At the r2SCAN+D3(BJ) level, Si₂S₃Se [Fmm2, no. 42] (at 12 GPa) shows an electronic density of states near the Fermi level (within about 0.2 eV) of 0.333 states/eV per atom.
At the DFT-r2SCAN level, Fe2Co5Ni3 [C2/m] (remark: doubtful: it includes the strain energy of another functional's geometry) shows an E_f of 0.0 eV/atom.
At the OFR2 level, NiAs-type aluminum arsenide [P6₃/mmc, no. 194] (+2% axial strain along [0001] at fixed cross-section) shows a theoretical band gap of 0.0 eV. Measurements on unstrained AlAs (phase not stated) find a band gap of 2.2 eV (at 0 or 4 K).
At the rigid-ion Morse (force field) level, CaGe2O5 [P-1] (remark: doubtful) shows an average volume per atom of 12 Å3/atom. When CaGe2O5 (P-1) is measured, the volume is 11.35 Å³/atom (diffraction).
According to rev-vdW-DF2, La₂S₂Te [R3m, no. 160] has a c33 of 26.62 GPa, a c44 of 6.88 GPa and a Poisson's ratio νH in the Hill approximation of 0.334.
According to DFT-r2SCAN, TiMo3V2N6 [P3m1] has an electronic density of states near the Fermi level (within about 0.4 eV) of 0.461 states/eV per atom.
At the SevenNet-l3i5 (machine-learned potential) level, Ta₂Ni₃ [P4/nmm, no. 129] shows an average volume per atom of 14 Å3/atom.
According to MACE-MPA-0 (machine-learned potential), TaGe [F4̄3m, no. 216] has a ΔE (vs. P213 phase) of 1328 meV/atom.
At the HSE12s level, Al₄SnSb₂Se [I4̄2m, no. 121] shows a theoretical band gap of 1.4 eV.
According to DFT (LDA), orthorhombic copper zinc germanium sulfide has a CBM effective mass of 0.13 m_e.
According to r2SCAN+D3(BJ), InBP₂ [P4̄m2, no. 115] has an average volume per atom of 18 Å3/atom.
According to DFT-PBEsol, Fe6Cu3PdRu2 [P4/mmm] has an electronic density of states near the Fermi level (within about 0.4 eV) of 0.970 states/eV per atom, an electron spin polarization in an energy window around EF of -27.10 % and a maximum spin magnetic moment on a single atom of 2.752 μ_B.
At the DFT-PBEsol level, Mn4N [Pm-3m] (+0.8% uniaxial strain along [111]) (remark: doubtful) shows a lattice constant a of 3.694 angstrom, a density ρ of 7.702 g/cm³, an avg. NN distance rNN of 1.998 angstrom, a minimum first-shell distance around Mn of 1.847 angstrom, a d_max from Mn to its first coordination shell of 2.621 angstrom and a mean lateral strain ε_lat of -0.210 %. Measurements on unstrained Mn4N (Pm-3m) find a density of 6.789 g/cm³ (X-ray density). Measurements on unstrained Mn4N (perovskite, Pm-3m) find a = 3.857 Å.
According to BEEF-vdW, SnCu₃O₄ [Fmm2, no. 42] has an electronic density of states near the Fermi level (within about 0.4 eV) of 0.756 states/eV per atom, an electron spin polarization in an energy window around EF of -31.91 % and a maximum spin magnetic moment on a single atom of 0.233 μ_B.
According to rev-vdW-DF2, AuSnBi [R-3m] has a theoretical band gap of 0.0 eV.
At the PET-OMat-S (machine-learned potential) level, V₃Nb₂Al [P4/mmm, no. 123] shows an average volume per atom of 16 Å3/atom.